Calculated properties

crystal  space group  system  measured  theory  remark  volume per atom [Å3/atom]
monoclinic TiGeO$_4$  P2$_1$  superlattice, 2/2 stacking  -  DFT (PBEsol)  -  18.6
Pd3CuAgSb  Pmma  2 + 2 superlattice  -  PET-MAD-S 1.6 (machine-learned potential)  -  15.9
BaAg2Sb2  I4/mmm  -  -  DFT (PBEsol)  -  26.5
HfPdSi  Pnma  -  volume = 16.05 Å³/atom (diffraction)  PET-OMAD-S (machine-learned potential)  -  15.8
AgAuIn4  P-3m1  2 + 2 superlattice  -  DFT (PBEsol)  -  22.2
orthorhombic Sn$_2$Ge$_2$SPoTe$_2$  Fmm2  superlattice, 1/1 stacking  -  DFT (PBEsol)  -  28.5
orthorhombic BaSrMgZnN  Pmm2  superlattice, 2/2 stacking  -  DFT (PBEsol)  -  24.9
monoclinic Cr$_2$Ir$_2$CoNi  Pm  superlattice, 1/1 stacking  -  DFT (PBEsol)  -  11.8
tetragonal ordered Hf$_{0.5}$Zr$_{0.5}$In$_3$  P4/nmm  superlattice, 2/2 stacking  -  DFT (r2SCAN)  -  22.2
tetragonal Zr$_2$Si  I4/mcm  -  volume = 19.29 Å³/atom (diffraction)  PET-OMat-S (machine-learned potential)  -  19.5
V2FeRu  Pmma  4 + 4 superlattice  -  DFT (PBEsol)  -  12.3
tetragonal TaTiCo$_6$  I4mm  superlattice, 1/1 stacking  -  MACE-MPA-0 (machine-learned potential)  -  12.1
orthorhombic ordered Sr$_{0.5}$Ca$_{0.5}$AuZn  Pmc2$_1$  superlattice, 1/1 stacking  -  DFT (PBEsol)  -  21.7
HfZrGe2Se8  I-4  -  -  PET-OMAD-S (machine-learned potential)  -  22.3
damiaoite (PtIn$_2$)  -  -  volume = 21.48 Å³/atom (diffraction)  SevenNet-l3i5 (machine-learned potential)  -  22.7
trigonal ordered LiLuPdSi$_{0.5}$Ge$_{0.5}$  P3m1  superlattice, 3/3 stacking  -  DFT (r2SCAN)  -  16.1
orthorhombic LaCuAuGaGe  Imm2  superlattice, 3/3 stacking  -  hybrid DFT (HSE06)  -  19.8
orthorhombic Cr$_4$CoNiB$_4$  Pmmn  superlattice, 2/2 stacking  -  MACE-MPA-0 (machine-learned potential)  -  8.7
rhombohedral ordered Ba$_{0.5}$Sr$_{0.5}$LaNO  R3m  superlattice, 1/1 stacking  -  BEEF-vdW  -  19.4
NaTiS2  P-3m1  -  NaTiS2 (R-3m): volume = 17.87 Å³/atom (diffraction)  DFT (PBEsol)  -  17.6
hexagonal ordered HfZrCSe$_{0.5}$S$_{0.5}$  P-6m2  superlattice, 3/3 stacking  -  hybrid DFT (HSE06)  -  15.5
trigonal ordered Ba$_{0.5}$Sr$_{0.5}$AuAs  P-3m1  superlattice, 1/1 stacking  -  AM05  -  25.4
YLu  P-6m2  1 + 1 superlattice  -  SevenNet-0 (machine-learned potential)  doubtful: it relaxed to a cell whose proportions differ from the given one's by over 8%  31.1
rhombohedral MgZnC  R-3m  superlattice, 4/4 stacking  -  DFT (PBEsol)  -  12.2